tetragonal Ag2Au5Zr in I4/mmm was studied in WC (remark: doubtful: it includes the strain energy of another functional's geometry), where its ΔE_f equals -0.3 eV per atom.
Within PET-OMat-S+D3(BJ) (machine-learned potential), orthorhombic ReVMo2S8 in Imm2 (+1.2% (010) biaxial strain) is found to have a strain energy per atom of 3.935 meV per atom and a mean in-plane stress σ_∥ (positive = tensile) of 2.953 GPa.
hexagonal V2ScB6 in P6/mmm (ordered P6/mmm structure with 50% unlike-atom pairs) was studied in AM05, where its density of states within about 0.4 eV of the Fermi energy equals 0.300 states/eV per atom.
rhombohedral KGdS2 in R-3m was studied in DFT (PBEsol), where its cell volume per atom equals 26 A^3/atom. Experimentally, it has a volume of 26.20 Å³/atom (303 K, diffraction).
tetragonal Ni2PtCoW2 in P4mm was studied in r2SCAN meta-GGA, where its cell parameter a equals 2.656 Å, its c-axis lattice parameter equals 11.19 Å, its ρ equals 15.55 g/cc and its avg. NN distance r_NN equals 2.632 Å.
hexagonal LuHI2 in P6_3/mmc was studied in PET-OMat-S+D3(BJ) (machine-learned potential), where its min. optical phonon freq. at Γ (imag. as negative) equals 14.12 1/cm.
Within PET-OMat-S (machine-learned potential), SrPb5Te6 in C2/m is found to have a min. optical phonon freq. at Γ (imag. as negative) of 19.46 1/cm.
Within HSE06 hybrid DFT, BaMgAl3 in I-4m2 is found to have a bulk elastic modulus of 48 GPa.
rhombohedral ordered GeS0.5Se0.25Te0.25 in R3m was studied in PET-OMat-S (machine-learned potential), where its cell volume per atom equals 24 A^3/atom.
Within GFN1-xTB (tight binding), hcp copper (+4.5% (0001) biaxial strain) is found to have a strain energy per atom of 15.63 meV per atom and a mean in-plane stress σ_∥ (positive = tensile) of 3.612 GPa.
Within r2SCAN meta-GGA, monoclinic In2Ag2Cu4Pd in C2/m is found to have a ΔE_f of -0.1 eV per atom.
Within HSE06 hybrid DFT, monoclinic Al2WTi2 in C2/m (under 5 GPa pressure) is found to have a density of states within about 0.2 eV of the Fermi energy of 0.462 states/eV per atom.
Within HISS, V3HfSSe7 in Cm is found to have a largest local magnetic moment (spin contribution) of 1.773 μB.
hexagonal VMoCr2N4 in P-6m2 (-1.5% (0001) biaxial strain) was studied in vdW-DF2, where its cell volume per atom equals 9 A^3/atom.
rhombohedral SnAg2Cl6 in R-3 (-2% (0001) biaxial strain) was studied in rev-vdW-DF2, where its calculated E_g^dir equals 1.597 eV.
Within r2SCAN meta-GGA, orthorhombic ordered Ge0.5Sn0.25Si0.25O2 in Pmmm (uniaxially strained by +2% along [001], zero transverse strain) is found to have an avg. NN distance r_NN of 1.863 Å, a shortest O nearest-neighbour distance of 1.755 Å and a longest O bond length in the first coordination shell of 2.054 Å.
Within r2SCAN meta-GGA, orthorhombic Zr2P2Te in Immm is found to have a ΔE_f of -1.1 eV per atom.
GeS2 in P42/nmc (at 2 GPa) was studied in PBEsol+D3(BJ), where its electron band mass equals 0.21 mₑ.
chalcopyrite silver aluminum telluride (-1.5% (100) biaxial strain) was studied in PET-MAD-S 1.6+D3(BJ) (machine-learned potential), where its strain energy per atom equals 2.087 meV per atom and its mean in-plane stress σ_∥ (positive = tensile) equals -0.730 GPa.
rhombohedral AuPd2V in R-3m was studied in DFT (PBEsol) (remark: doubtful: differences from other cells or methods may come from unequal k-meshes, smearings or other settings), where its modulus of rigidity (Hill average) equals 57.62 GPa, its isotropic Young's modulus in the Voigt–Reuss–Hill (VRH) scheme equals 157.3 GPa, its C11 equals 290.5 GPa, its C12 equals 171.0 GPa, its C13 equals 129.8 GPa and its C33 equals 313.3 GPa.
trigonal V2CrBaO8 in P-3m1 was studied in BLYP, where its magnetization M equals 0.2 Bohr magnetons per atom.
C6H2F4O2 in P21/c (+1% biaxial strain in the (010) plane) was studied in GLLB-SC, where its electron band mass equals 0.75 mₑ.
monoclinic PdTi2ZrSi4 in Pm (+2.4% (010) biaxial strain) was studied in PET-OMAD-S (machine-learned potential), where its cell volume per atom equals 16 A^3/atom.
Within PET-OMat-S (machine-learned potential), tetragonal RuMnGdGe2 in I-4m2 (+1% (001) biaxial strain) is found to have a strain energy per atom of 1.658 meV per atom and a mean in-plane stress σ_∥ (positive = tensile) of 1.493 GPa.
Within r2SCAN+rVV10, cubic perovskite barium nickelate (lattice parameters set to SrNiO3 values) (remark: doubtful) is found to have a spin polarisation of the electronic states near the Fermi level of -68.32 %.
orthorhombic Hg6Se4TeS in C222 was studied in SevenNet-l3i5 (machine-learned potential), where its cell volume per atom equals 31 A^3/atom.
orthorhombic Bi2FeCoO8 in Cmmm was studied in LDA+U, where its density of states within about 0.4 eV of the Fermi energy equals 0.223 states/eV per atom, its spin polarisation of the electronic states near the Fermi level equals 29.70 % and its largest local magnetic moment (spin contribution) equals 3.952 μB.
Within DFT (PBEsol), Hf2ZrVMn2Si4 in Cm (+0.8% uniaxial strain along [010]) (remark: doubtful: the average over energy may be far from the value at the Fermi level itself, and can even change the other way) is found to have a density of states within about 0.2 eV of the Fermi energy of 0.731 states/eV per atom.
Within r2SCAN meta-GGA, hexagonal CmCl3 in P6_3/m ([11-20]–[1-100] shear strain: +3.6%) (remark: without LO-TO splitting) is found to have a highest phonon wavenumber at q = 0 (without LO–TO splitting) of 263 1/cm.
triclinic C18H4Cl4N4S4 in P-1 (under 2 GPa pressure) was studied in rVV10, where its hole effective mass (harmonic mean over directions) equals 1.083 mₑ.
orthorhombic bismuth niobate in Cmc2_1 (-1% uniaxial deformation along [010]) was studied in r2SCAN meta-GGA, where its hole effective mass (harmonic mean over directions) equals 1.474 mₑ, its strain energy per atom equals 0.671 meV per atom and its uniaxial normal stress (compression negative) equals -1.197 GPa.
monoclinic NiPdFePt in P2/m was studied in DFT (PBEsol), where its ΔE_f equals 0.0 eV per atom.